DFT results

At the hybrid DFT (HSE06) level, tetragonal Sr2Cr3As2O2 in No. 119 ((001)-plane biaxial strain: -1%) shows a total magnetic moment per atom of 0.37 μ_B/atom.
According to DFT (r2SCAN), 3C-aluminum nitride (pressure: 1.5 GPa) (remark: without LO-TO splitting) has a highest optical phonon frequency at Γ of 674 cm^-1. Experiment gives AlN (F-43m) a highest zone-centre phonon of 646 cm⁻¹ (film, infrared spectroscopic ellipsometry).
At the DFT (r2SCAN) level, monoclinic Cs2CaCd2Te4 in No. 12 shows a D_calc of 4.947 g/cm^3, a mean distance to the closest neighbouring atom of 3.100 Å, a lattice constant a of 17.53 Å, a lattice parameter b of 4.656 Å, a cell parameter along the c axis of 9.014 Å and a β (conventional cell) of 108.2 °.
According to r²SCAN+D3(BJ)-ATM, BaBi2O4 in C2/m (at 3 GPa) has an atomic volume of 17.6 Å^3/atom.
According to DFT (r2SCAN), tetragonal Rh3CuAl4 in No. 123 has a bulk resistivity at room temperature of 5.9 μΩ·cm.
According to hybrid DFT (HSE06), Ta2CrCu in Fm-3m has an atomic volume of 14.9 Å^3/atom.
According to AM05, trigonal Ca2SF2 in No. 164 has a frequency of the lowest Γ-point optical mode (negative values denote imaginary frequencies) of 156.1 cm^-1.
At the DFT (LDA) level, rhombohedral Sc3In3AlN7 in No. 160 shows a theoretical E_gap of 0.56 eV.
According to DFT (r2SCAN), B2PSb in R3m has an atomic volume of 14.8 Å^3/atom.
According to r²SCAN+SOC, orthorhombic Sc2ZrAuCu2Al3 in No. 38 has an atomic volume of 17.2 Å^3/atom.
At the DFT (r2SCAN) level, Cd3ZnS2Te2 in P3m1 (at 3 GPa) shows a frequency of the lowest Γ-point optical mode (negative values denote imaginary frequencies) of 19.08 cm^-1.
At the DFT (r2SCAN) level, tetragonal NbRhAl2 in No. 123 shows an atomic volume of 14.9 Å^3/atom.
According to rSCAN, trigonal ZrTi2Pd3Si3 in No. 156 has a theoretical minimum vertical band gap of 1.385 eV.
At the DFT (r2SCAN) level, rhombohedral Cd3Mg2S4Te in No. 160 (remark: without LO-TO splitting) shows a highest optical phonon frequency at Γ of 378 cm^-1.
According to MACE-MPA-0 (machine-learned potential), orthorhombic Co3Ga2Ge in No. 65 has a formation energy of -0.23 eV/atom.
According to CAM-B3LYP, tetragonal Cd4MgS5 in No. 119 has a theoretical minimum vertical band gap of 5.050 eV.